Simulation summary

TiCrN (P4/nmm)
functional: r2SCAN meta-GGA
lowest zone-center optical phonon frequency (negative if imaginary): 197.2 cm^-1

ordered Zr2BTe0.5Se0.5 (P-6m2, hexagonal)
functional: MACE-MPA-0 (machine-learned potential)
lowest zone-center optical phonon frequency (negative if imaginary): 90.04 cm^-1

CNNbZr (P21/m, monoclinic)
functional: r2SCAN meta-GGA
theoretical density: 7.421 g/cm³
avg. NN distance rNN: 2.237 angstrom
cell parameter a: 5.561 angstrom
length of lattice vector b: 3.208 angstrom
c: 5.595 angstrom
conventional unit-cell parameter β: 109.6 degrees

F4In2KTl (Pm, monoclinic)
functional: r2SCAN meta-GGA
remark: doubtful: the cell and its end members may not have kept one structure
ΔE_mix vs. Pm KTl3F4 and Pm KIn3F4: -14.94 meV/atom

Ag3AlIn2Pd3Pt3 (Cmm2, orthorhombic)
functional: PET-OMat-S (machine-learned potential)
ΔEf: -0.38 eV/atom

silicon(IV) selenide (SiSe2) (P42/mnm, tetragonal)
functional: rev-vdW-DF2
volume per atom: 21.6 Å³ per atom
lab value: SiSe2 (Ibam): volume = 28.28 Å³/atom (diffraction)

Al2GaP2Sb (I-4m2, tetragonal)
functional: HSE12
theoretical minimum direct band gap: 2.002 eV

iodine(I) bromide (IBr) (Cmcm, orthorhombic), on the lattice of ICl
functional: HSE06+D3
remark: without LO-TO splitting
highest Γ-point phonon frequency: 192 cm^-1

nickel(II) perrhenate (NiRe2O8) (P-3m1, trigonal), +3% biaxial strain in the (0001) plane
functional: mBJ
total magnetic moment per atom: 0.18 μB per atom

Co3GeNiSi3 (R3, rhombohedral)
functional: r2SCAN meta-GGA
remark: without LO-TO splitting
highest Γ-point phonon frequency: 421 cm^-1

ordered TaVGe0.5Si0.5 (P4mm, tetragonal)
functional: LAK
density of states within about 0.2 eV of the Fermi energy: 0.532 states/eV per atom

PtZnGa (P-62m)
functional: HSE06 hybrid DFT
density of states within about 0.2 eV of the Fermi energy: 0.195 states/eV per atom

ordered Mg0.5Cd0.5SnO3 (Pm, monoclinic)
functional: r2SCAN meta-GGA
theoretical density: 5.550 g/cm³
avg. NN distance rNN: 2.031 angstrom
cell parameter a: 5.576 angstrom
length of lattice vector b: 3.245 angstrom
c: 8.196 angstrom
conventional unit-cell parameter β: 108.5 degrees

hexagonal dilithium peroxide (P63/mmc, hexagonal)
functional: DFT-LDA
lowest zone-center optical phonon frequency (negative if imaginary): 136.6 cm^-1
ε∞ (isotropic average): 3.186
polarization-averaged long-wavelength refractive index: 1.785
extraordinary minus ordinary refractive index: 0.354

AlLiPdZr (F-43m, cubic)
functional: sX-LDA
theoretical E_gap: 0.49 eV

Lu2Zr2O7 (C2/m)
functional: vdW-DF
electron effective mass m*: 0.54 m₀

Ba3Se2Te (P-3m1)
functional: PET-OMAD-S (machine-learned potential)
volume per atom: 37.4 Å³ per atom

OTi6 (P-31m, trigonal)
functional: TPSS
ΔEf: -0.84 eV/atom

Ge2Ni2PdRh (P4mm, tetragonal)
functional: MS1
volume per atom: 13.0 Å³ per atom

Na2SbSe4Tl (I-42m, tetragonal)
functional: r²SCAN-L
theoretical E_gap: 1.72 eV

LaMnAs (P4/nmm)
functional: HSE06+D3(BJ)
remark: doubtful
bulk modulus K: 78 GPa

GeHf (Cmcm, orthorhombic)
functional: GGA-PBEsol
density of states within about 0.2 eV of the Fermi energy: 0.314 states/eV per atom

CuSi (Immm, orthorhombic), at 2.5 GPa
functional: HSE06 hybrid DFT
theoretical E_gap: 0.00 eV

TaNb2B6 (R-3m)
functional: RPA@r²SCAN
ΔEf: -0.71 eV/atom

ordered LiGaSe1.5Te0.5 (C2, monoclinic)
functional: r2SCAN meta-GGA
remark: without LO-TO splitting
highest Γ-point phonon frequency: 338 cm^-1

Bi2Na2O2SSe (P4mm, tetragonal), -1.5% uniaxial strain along [001]
functional: r2SCAN meta-GGA
cell parameter a: 4.053 angstrom
c: 9.254 angstrom
theoretical density: 6.631 g/cm³
avg. NN distance rNN: 2.530 angstrom
minimum first-shell distance around Na: 2.685 angstrom
d_max from Na to its first coordination shell: 2.866 angstrom

InGaPSb (Cc)
functional: DFT-LDA
ΔE_mix vs. I-42d In2PSb and I-42d Ga2PSb: 6.915 meV/atom

As3Ga5InSb3 (P3m1, trigonal), +2.4% biaxial strain in the (0001) plane
functional: HSE06 hybrid DFT
theoretical E_gap: 0.19 eV

AgBaSi (P63/mmc, hexagonal), on the lattice of BaCuSi
functional: HSE06 hybrid DFT
density of states within about 0.2 eV of the Fermi energy: 0.470 states/eV per atom

BiTeF (P3m1)
functional: r²SCAN0
theoretical E_gap: 2.41 eV

Ag2Mg2P4Sr3 (P-3m1, trigonal), -1% biaxial strain in the (10-10) plane
functional: PET-OMAD-S (machine-learned potential)
strain-induced change in total energy: 1.630 meV/atom
mean biaxial stress (tension positive): -1.169 GPa

F2OTe (P1, triclinic)
functional: rVV10
theoretical density: 4.782 g/cm³
avg. NN distance rNN: 1.913 angstrom
cell parameter a: 3.622 angstrom
length of lattice vector b: 4.551 angstrom
c: 4.745 angstrom
⟨dNN⟩ (Te site, 3-fold coordination): 1.936 angstrom